DFT results

Compound & Space group & Case & Functional & Cell volume per atom [Å^3/atom] & experiment \\
\hline
tetragonal Ta2Si (ditantalum silicide) & I4/mcm, No. 140 & - & PET-OMAD-S (machine-learned potential) & 15.8 & - \\
rhombohedral ordered MgSn0.5Ge0.5O3 & R3, No. 146 & under 4 GPa pressure & MACE-MPA-0 (machine-learned potential) & 10.6 & - \\
NaFeTiO4 & Pnma & - & PBE+U & 11.4 & - \\
PbFCl-type ClFSr & - & ε_[100] = +3%, uniaxial & PET-MAD-S 1.6 (machine-learned potential) & 20.1 & unstrained ClFSr (P4/nmm): volume = 19.74 Å³/atom (diffraction) \\
SrCaCu2O4 & I4/mmm & +1% biaxial strain in the (001) plane & PBE & 13.0 & - \\
monoclinic ordered In2S1.5Se1.5 & P2/m, No. 10 & -1.5% isotropic strain within the (001) plane & SevenNet-0+D3(BJ) (machine-learned potential) & 23.6 & - \\
tetragonal AsBaFZn & P4/nmm, No. 129 & - & PBE & 21.9 & - \\
rhombohedral HfTe6TiZr & R3, No. 146 & - & PBE+D3(BJ) & 27.4 & - \\
orthorhombic NbS8W3 & Pmm2, No. 25 & +1.2% isotropic strain within the (010) plane & r²SCAN+D3(BJ) & 18.6 & - \\
cubic Cd4Ni12PdTb6 & Im-3m, No. 229 & - & PBE & 17.1 & - \\
orthorhombic Au2CdLiNi4 & Pmmm, No. 47 & - & LDA & 12.9 & - \\
trigonal ordered Mg0.5Zn0.5O & P3m1, No. 156 & under 1.5 GPa pressure & PBEsol+U & 11.8 & - \\
rhombohedral GeSe & R3m & - & PBEsol & 21.9 & GeSe (Pnma): volume = 22.91 Å³/atom (diffraction) \\
trigonal Hf2O6Ti & P-3m1, No. 164 & under 10 GPa pressure & r2SCAN & 9.9 & - \\
cubic Ga12Lu4Mn & Im-3m, No. 229 & - & PBE & 18.3 & - \\
omega-niobium metal & P6/mmm, No. 191 & - & GFN1-xTB (tight binding) & 19.8 & Nb (Im-3m): volume = 18.07 Å³/atom (diffraction) \\